DFT results

DFT-PBEsol predicts that PbRuO₃ (#221) (at a pressure of 7.5 GPa) has a density of states at the Fermi level of 0.610 states/eV per atom, a spin polarisation near the Fermi level of -2.51 % and a largest spin moment on one atom of 0.529 μB.
rev-vdW-DF2 gives TiSnS₂Se₂ (#156) a formation energy of -0.8 eV per atom.
DFT-PBEsol gives anti-Ruddlesden-Popper Ca4Sb2O (I4/mmm) (-1% biaxial strain in the (001) plane) an energy relative to the unstrained cell of 2.055 meV/atom and a mean in-plane stress, positive in tension of -1.269 GPa.
DFT-PBE predicts that YLuSe2F2 (R-3m) (-0.8% biaxial strain in the (0001) plane) has a volume of 21 Å³ per atom.
DFT-PBEsol gives Ta₂HfC₃ (#139) a density of 14.09 g/cm³, a mean distance to the nearest neighbour of 2.228 Å, a lattice constant a of 3.177 Å, a lattice constant c of 13.46 Å and a mean distance from the Hf site to its 6 nearest neighbours of 2.255 Å.
DFT-PBEsol gives Nb₃HfO₈ (#65) a volume of 12 Å³ per atom.
HSE06@PBE gives ordered In₀.₂₅Al₀.₇₅P₀.₅As₀.₅ (#25) (at a pressure of 1.5 GPa) a calculated band gap of 1.8 eV.
PET-OMAD-S (machine-learned potential) predicts that ordered Lu₂CTe₀.₅Se₀.₅ (#160) has a lowest optical phonon at the zone centre (negative if imaginary) of -29.94 cm⁻¹.
PBE+D3(BJ) gives Hf₂Zr₂SnS₁₀ (#164) (biaxially strained by +0.75% in the (0001) plane) a lattice constant a of 3.655 Å, a lattice constant c of 28.63 Å, a density of 4.908 g/cm³, a mean distance to the nearest neighbour of 2.560 Å, a shortest distance from Hf to its first shell of neighbours of 2.552 Å and a longest distance from Hf to its first shell of neighbours of 2.553 Å.
DFT-PBEsol predicts that Mn₂SbBi (#187) has a net magnetic moment of 1.7 μB per atom.
DFT-PBE gives ordered Ti₀.₅Zr₀.₅O₂ (#115) (at a pressure of 3 GPa) a calculated smallest direct gap of 2.417 eV. As measured, Ti0.5Zr0.5O2 (alloy, Pbcn) at ambient pressure has a band gap of 3.65 eV (diffuse reflectance at room temperature).
DFT-PBE gives NaSr₂OsS₆ (#225) (at a pressure of 1.5 GPa) a volume of 23 Å³ per atom.
PET-OMat-S+D3(BJ) (machine-learned potential) gives BaPbTi₂O₆ (#107) (biaxially strained by +1.6% in the (001) plane) a volume of 13 Å³ per atom.
SevenNet-l3i5+D3(BJ) (machine-learned potential) gives ordered Hf₀.₅Zr₀.₅S₂ (#164) (+4.5% (0001) biaxial strain, out-of-plane dimension fixed) a lowest optical phonon at the zone centre (negative if imaginary) of 19.57 cm⁻¹.
DFT-PBE gives Mg2HfSnO6 (Fm-3m) (at 4.5 GPa) a mean electron effective mass of 0.26 electron masses.
DFT-PBEsol gives Nb2AuCuSi4 (P-4m2) a density of states within about 0.2 eV of the Fermi level of 0.181 states/eV per atom.
DFT-PBE gives ordered Sn₀.₅Si₀.₅O₂ (#5) (biaxially strained by -2.4% in the (010) plane) a lattice constant a of 8.924 Å, a lattice constant b of 5.330 Å, a lattice constant c of 8.955 Å, a density of 3.288 g/cm³, a mean distance to the nearest neighbour of 1.766 Å and a shortest distance from Si to its first shell of neighbours of 1.622 Å.
DFT-r2SCAN gives TaNbVN₃ (#6) (biaxially strained by +1.2% in the (100) plane) a longest distance from Nb to its first shell of neighbours of 2.236 Å and a strain normal to the (100) plane of -0.625 %.
DFT (LDA) gives ZnIn₂S₄ (#227) (uniaxial strain ∥ [111]: +1.6%, transverse dimensions constant) a mean distance to the nearest neighbour of 2.423 Å, a shortest distance from S to its first shell of neighbours of 2.349 Å and a longest distance from S to its first shell of neighbours of 2.599 Å.
PET-OMat-S (machine-learned potential) predicts that NiCu₄ (#166) (+1.2% uniaxial deformation along [0001]) has an energy relative to the unstrained cell of 1.125 meV/atom and a uniaxial stress, positive in tension of 2.609 GPa.
PET-OMat-S (machine-learned potential) gives β-MoGe₂ (#139) (biaxially strained by +0.5% in the (001) plane) (remark: without LO-TO splitting) a highest zone-center phonon frequency of 242 cm⁻¹.
PET-OMAD-S (machine-learned potential) predicts that K₂HCl (#127) has a volume of 24 Å³ per atom.
MACE-MPA-0+D3(BJ) (machine-learned potential) predicts that ordered HfS₀.₅Se₁.₅ (#156) (remark: without LO-TO splitting) has a highest zone-center phonon frequency of 303 cm⁻¹.
SCAN gives LuGa2AlO6 (Cm) a mean electron effective mass of 0.35 electron masses.